Calculated properties

At the HSE06 level, Hg$_7$Cd$_{24}$TaTe$_{32}$ (space group P$\bar{4}$2m, No. 111) shows a calculated E$_{gap}$ of 0.0 eV.

At the HSE06 level, Sc3InS6 (space group I41/amd) shows a calculated E$_{gap}$ of 1.9 eV.

According to HSE06, palladium diselenide (space group C2/c, No. 15) has a calculated E$_{gap}$ of 0.9 eV. Experimentally, PdSe2 (layered pentagonal, Pbca) has a band gap of 0.5 eV (optical transmission and reflection).

At the r2SCAN+rVV10 level, CaAl$_2$Br$_8$ (space group C2/m, No. 12) shows a calculated E$_{gap}$ of 4.6 eV.

At the r2SCAN+U level, Ba$_{16}$Co$_{15}$GaO$_{48}$ (space group P$\bar{1}$, No. 2) shows a calculated E$_{gap}$ of 0.3 eV.

At the HSE06 level, GdICl$_2$ (space group C2/m, No. 12) shows a calculated E$_{gap}$ of 4.3 eV.

At the HSE06 level, KTl$_2$BSe$_3$ (space group P2$_1$/m, No. 11) shows a calculated E$_{gap}$ of 1.5 eV.

At the r²SCAN level, Ti5MoN6 (space group C2/m) shows a calculated E$_{gap}$ of 0.0 eV.

At the DD-RSH-CAM with spin-orbit coupling level, lithium metathiogermanate (space group Cmc2$_1$, No. 36) shows a calculated E$_{gap}$ of 4.5 eV.

According to HSE06, Ra$_3$SrTi$_4$O$_{12}$ (space group I4mm, No. 107) has a calculated E$_{gap}$ of 3.4 eV.

At the HSE06 level, In2Ge2O7 (space group P21/c) shows a calculated E$_{gap}$ of 3.8 eV. As measured, In2Ge2O7 (C2/m) has a band gap of 4.43 eV.

At the r2SCAN+U level, iron pyroborate (space group P$\bar{1}$, No. 2) shows a calculated E$_{gap}$ of 2.9 eV. Measurements on it find a band gap of 3.6 eV (absorption edge from diffuse reflectance).

According to HSE06, tetradymite (Bi$_{14}$Te$_{13}$S$_8$) (space group R$\bar{3}$, No. 148) has a calculated E$_{gap}$ of 0.8 eV.

At the HSE06 level, Mg$_2$GaCr$_3$S$_8$ (space group R$\bar{3}$m, No. 166) shows a calculated E$_{gap}$ of 2.4 eV.

At the HSE06 level, Cu$_2$BeGeSe$_4$ (space group I$\bar{4}$, No. 82) shows a calculated E$_{gap}$ of 1.4 eV.

At the GW (G₀W₀@HSE06) level, AgCdVO4 (space group Pnma) (start: HSE06) shows a calculated E$_{gap}$ of 4.1 eV.

At the DD-RSH-CAM with spin-orbit coupling level, ordered Mg$_{0.5}$Hg$_{0.5}$S (space group P$\bar{4}$m2, No. 115) shows a calculated E$_{gap}$ of 2.6 eV.

At the GW (G₀W₀@r2SCAN) level, La$_3$Sb$_5$O$_{12}$ (space group I$\bar{4}$3m, No. 217) (start: r²SCAN) shows a calculated E$_{gap}$ of 5.1 eV.

According to HSE06, Na$_3$ZnF$_6$ (space group P2$_1$/c, No. 14) has a calculated E$_{gap}$ of 1.3 eV.

According to HSE06, In$_{24}$NbV$_7$O$_{56}$ (space group Fmm2, No. 42) has a calculated E$_{gap}$ of 2.9 eV.

At the HSE06 level, europium(III) iodide (space group Cmcm, No. 63) shows a calculated E$_{gap}$ of 0.0 eV.

At the r²SCAN level, TiTaSb (space group I4/mmm, No. 139) shows a calculated E$_{gap}$ of 0.0 eV.

At the HSE06 level, hexagonal lanthana shows a calculated E$_{gap}$ of 5.3 eV. In the lab, it shows a band gap of 5.5 eV.

According to PBEsol, Zr$_6$Pd$_7$Al$_{16}$ (space group Fm$\bar{3}$m, No. 225) has a calculated E$_{gap}$ of 0.0 eV.

According to HSE06, NaAlTe$_3$ (space group P2$_1$/c, No. 14) has a calculated E$_{gap}$ of 1.5 eV.

At the r²SCAN level, Cs5Au6 (space group Cmmm) shows a calculated E$_{gap}$ of 0.0 eV.

According to r²SCAN, AuInSe2 (space group I-42d) has a calculated E$_{gap}$ of 0.0 eV.

At the r2SCAN0 level, Ca$_7$Mn(O$_2$)$_8$ (space group P1, No. 1) shows a calculated E$_{gap}$ of 6.1 eV.

According to HSE06, Bi$_3$AsTe$_6$ (space group R3m, No. 160) has a calculated E$_{gap}$ of 0.5 eV.

According to HSEsol, LaMgGa (space group P$\bar{6}$2m, No. 189) has a calculated E$_{gap}$ of 0.0 eV.

At the r²SCAN level, Ir$_3$Te$_8$ (space group R$\bar{3}$, No. 148) shows a calculated E$_{gap}$ of 0.0 eV.

At the HSE06 level, Cu$_2$ZnSnTe$_3$Se (space group Cm, No. 8) shows a calculated E$_{gap}$ of 0.5 eV.